Simulation summary

Compound & Space group & Method & Average volume per atom [Å³/atom] & observed \\
\hline
tetragonal AgCuHgSiSe$_{4}$ & I$\bar{4}$ & r²SCAN & 24.1 & - \\
orthorhombic MgAg$_{3}$Sn & Cmcm & r²SCAN & 18.9 & - \\
Mg4Nb6O19 & I23 & r2SCAN+rVV10 & 11.7 & - \\
tetragonal CuMnBr$_{4}$ & I$\bar{4}$ & r²SCAN & 31.6 & - \\
triclinic Ca$_{2}$Mo$_{3}$O$_{8}$ & P$\bar{1}$ & r2SCAN+U & 13.4 & - \\
wallisite TlPbCuAs₂S₅ & - & r2SCANh & 24.2 & - \\
monoclinic CuTaO$_{3}$ & C2/m & r²SCAN & 13.7 & - \\
monoclinic Ba$_{3}$Al$_{2}$P$_{4}$ & C2/c & r²SCAN & 28.0 & - \\
tetragonal Y$_{2}$MgCu$_{2}$ & P4/mbm & r²SCAN & 21.6 & volume 21.76 Å³/atom (diffraction) \\
cubic Ca$_{3}$YIn$_{4}$ & Im$\bar{3}$m & r²SCAN & 27.7 & - \\
rhombohedral Sc$_{2}$Fe$_{3}$Ir & R$\bar{3}$m & r²SCAN & 15.3 & - \\
tetragonal TiWCu & P4/nmm & LDA & 13.9 & - \\